First-principles data

Task: estimate the GGA-PBEsol result for NbO₄Y (space group I-4m2).
Answer: calculated minimum direct band gap 2.389 eV
As measured, NbO4Y (monoclinic fergusonite, C2/c) has a band gap of 4.56 eV (powder, 300 K, diffuse reflectance).

Task: estimate the HSE06@PBE result for RhNbO4 (space group I41md).
Answer: calculated minimum direct band gap 2.570 eV

Q: What does DFT-LDA give for berthierite (FeSb2S4) (space group Pnma) (+2.4% biaxial strain in the (001) plane, other dimensions held) (remark: doubtful: the gap is so narrow that the bands may be crossed or inverted)?
A: The calculated minimum direct band gap is 0.406 eV.

Q: What does HSE06 hybrid DFT give for Ge₃O₈Si (space group C2/m)?
A: The calculated minimum direct band gap is 3.800 eV.